Mn5Co2 (R-3m) by DFT (r2SCAN) → shear modulus μ 50 GPa, elastic modulus 130 GPa
Be7HgSn8Sb16 (I-4) by HSEsol → theoretical energy gap 0.5 eV
Sc2AgSe (Cmcm) by DFT (r2SCAN) → ΔE_f -1.0 eV atom⁻¹
defect chalcopyrite CdGa2S4 (I-4), (110) surface by r²SCAN+rVV10 → E_surf 0.7 J m-2
Pd5AuIn3(0001) slab (P6_3/mcm) by DFT (r2SCAN) → WF 4.3 eV
Ti2V3C4 (C2/m), (101) surface by DFT (r2SCAN) → WF 4.1 eV
Mn6Fe7 (R-3m) by r²SCAN, with faces that a learned potential relaxed and DFT didn't → energy of formation of a 5 nm nanocrystal based on surface slabs optimised with an ML potential instead of DFT 0.263 eV atom⁻¹
ordered Zr0.125Ti0.875N (Fm-3m), isolated I solute atom by DFT (r2SCAN) → ΔH_sol(I on N site) 6.76 eV, solution energy of I on the N site at saturation 7.94 eV, ΔV per I-for-N substitution 22.8 Å^3
half-Heusler YbNiSb(210) slab by r²SCAN+rVV10 → E_surf 1.4 J m-2
Ga2V3O8 (R-3m) by r²SCAN+rVV10 → compression modulus 193 GPa
Y2Hf2N3 (C2/m) by DFT (r2SCAN) → average volume per atom 15 A^3/atom
ordered Mg0.25Zn0.75S (P-43m) by G0W0 with spin-orbit coupling → theoretical energy gap 4.0 eV [experiment: Mg0.25Zn0.75S (alloy, P63mc): band gap 3.95 eV (film, 300 K, optical transmission)]
Pr2ErSi2 (P4/mbm), (210) surface by DFT (r2SCAN) → E_surf 1.2 J m-2
Ta2NbC2 (R-3m) by DFT (r2SCAN) → average volume per atom 13 A^3/atom
Sr2Ga2O5 (Pbca), bromine at an interstitial site (Br_i) by the study of a defect (r²SCAN, against HSE06's band edges) → defect formation enthalpy at mid-gap E_F under the growth conditions most favourable to the defect 4.28 eV, interstitial E_f at E_F = E_g/2 (elemental chemical potential) 2.90 eV
VCr2C2 (Cmcm), (130) surface by DFT (r2SCAN) → ΔE_H* (r2SCAN) -0.61 eV, ΔE_N* (r2SCAN) -0.68 eV, E_ads(H) − E_ads(N) (r2SCAN) 0.074 eV
Sc24CrSe23S24 (P1) by DFT (r2SCAN) → maximum magnetic moment on an individual atom 3.16 μ_B, saturation magnetic polarisation J_s 0.00 T, energy gain of the FM state over the most stable alternative spin configuration -6 meV per magnetic atom
Sn5Se4 (P2_1/c) by r²SCAN+rVV10 → ρ_calc 5.82 g/cm^3, energy relative to competing phases 97 meV per atom, cohesive energy 3.45 eV atom⁻¹
Co3InSnS2 (R-3m), (01-12) surface, no spin by r²SCAN+rVV10 (remark: may be polar) → E_surf 1.4 J m-2
Cd2ZnS3 (Imm2) by G0W0 from r²SCAN (with r²SCAN's spin-orbit coupling added) → theoretical G0W0+SOC direct band gap 2.61 eV, smallest vertical gap minus band gap by single-shot GW including spin-orbit effects 0.00 eV
L10-ordered MnGa by DFT (r2SCAN) → ρ_calc 7.33 g/cm^3, cohesive energy 3.27 eV atom⁻¹, density of states at the Fermi level 0.331 per eV per atom
CaPtCu(211) slab (Imma) by r²SCAN+rVV10 → E_surf 1.4 J m-2
Tl4SnTe3 (I4/mcm) by r²SCAN+rVV10 → compression modulus 34 GPa
ordered PbZr0.125Ti1.875O6 (Cm) by B3LYP → average volume per atom 12 A^3/atom